DFT results

Crystal	Space group	measured	Functional	Mean atomic volume of the structure optimised with a machine-learned potential and not with DFT [A^3/atom]	E$_f$ (MLIP energy and geometry, not DFT-relaxed) [eV/atom]	ΔE$_{MLIP}$ vs. competing phases (MLIP-relaxed, not DFT-relaxed) [meV per atom]
Zn2GeO4	Fd-3m	Zn2GeO4 (R-3): volume = 13.41 Å³/atom (diffraction)	a learned potential, on a structure that the potential relaxed and DFT didn't	10.20	-1.891	44
NdScAl intermetallic	P4mm, #99	-	a learned potential, on a structure that the potential relaxed and DFT didn't	23.93	-0.277	58